Ir2SeSF2 [Pm]
functional: optB88-vdW
volume: 16.6 A^3/atom

Ga2AlN2P [Imm2, no. 44], biaxially strained by +1.6% in the (001) plane
functional: r²SCAN
volume: 13.9 A^3/atom

In4As2NP [Cm, no. 8], +3% [001] uniaxial strain
functional: MACE-MPA-0 (machine-learned potential)
volume: 24.9 A^3/atom

HfVP [P-62m, no. 189]
functional: r²SCAN
remark: doubtful
volume: 15.1 A^3/atom

W2TiMoSe8 [Pmm2, no. 25]
functional: r2SCAN+rVV10
volume: 21.0 A^3/atom

ZrPb [Cmcm, no. 63]
functional: r2SCAN+SOC
volume: 24.7 A^3/atom

CaTiPt2Al [I-4m2, no. 119]
functional: GGA-PBEsol
volume: 18.9 A^3/atom

LaSc2Zn [P4/mmm, no. 123]
functional: GGA-PBEsol
volume: 23.2 A^3/atom

MgZrPdAg [F-43m, no. 216]
functional: LDA
volume: 17.2 A^3/atom

Sn2PtSe6 [P-31m], -0.75% biaxial strain in the (0001) plane
functional: rVV10
volume: 25.7 A^3/atom

Ta4InC2P [P-6m2, no. 187]
functional: GGA-PBEsol
volume: 14.3 A^3/atom

Sr6As3ICl2 [C2/m, no. 12]
functional: r²SCAN
volume: 33.1 A^3/atom

Co3Si [Fm-3m, no. 225]
functional: HSE06
volume: 10.9 A^3/atom

HfSnSe2Te2 [P3m1, no. 156]
functional: r2SCAN+rVV10
volume: 28.9 A^3/atom

H3OI [R3m, no. 160]
functional: LDA
remark: doubtful: it relaxed to a cell whose proportions differ from the given one's by over 8%
volume: 14.7 A^3/atom

TiAg [Pmma, no. 51]
functional: HSE03
volume: 17.4 A^3/atom
experiment: TiAg (P4/mmm): volume 17.17 Å³/atom (diffraction)

AgPbBi [C2/m, no. 12]
functional: MACE-MPA-0 (machine-learned potential)
volume: 29.6 A^3/atom

Cd3MgSe3Te [P3m1, no. 156]
functional: PET-MAD-S 1.6 (machine-learned potential)
volume: 29.9 A^3/atom

TiTe2 [Fd-3m, no. 227]
functional: r²SCAN
volume: 28.5 A^3/atom
experiment: TiTe2 (P-3m1): volume 26.76 Å³/atom (diffraction)

SrPb2SnTe4 [P2/m]
functional: r²SCAN
volume: 35.1 A^3/atom

Hf2AuB2 [Cmmm]
functional: GGA-PBEsol
volume: 13.5 A^3/atom

PtAu3 [Pmm2, no. 25]
functional: r²SCAN
volume: 16.9 A^3/atom

InGa2BP4 [R3m, no. 160], biaxially strained by +0.5% in the (0001) plane
functional: HSE06
volume: 19.6 A^3/atom

Hf8TeSeS2 [Imm2, no. 44]
functional: SG4
volume: 20.1 A^3/atom

S [C2221]
functional: LDA
volume: 21.9 A^3/atom
experiment: S (Fddd): volume 25.76 Å³/atom (298 K, diffraction)

Ba2CaAu [P4/mmm, no. 123]
functional: r2SCAN+SOC
volume: 42.5 A^3/atom

ZnH4O2Br2 [C2/m, no. 12]
functional: r²SCAN
volume: 14.1 A^3/atom
experiment: ZnH4O2Br2 (Immm): volume 15.95 Å³/atom (diffraction)

ordered Zr2Se0.75S0.25 [Imm2, no. 44]
functional: PET-MAD-S 1.6 (machine-learned potential)
volume: 21.7 A^3/atom

PtNi4Al5 [P4/mmm, no. 123]
functional: rSCAN
volume: 12.2 A^3/atom

HfPtCu2 [P4/mmm]
functional: HSE06
volume: 15.4 A^3/atom

Mg3Sc4Ru [P4/mmm]
functional: HSE06
volume: 21.8 A^3/atom

RuIr7 [Fm-3m]
functional: mBEEF
volume: 13.5 A^3/atom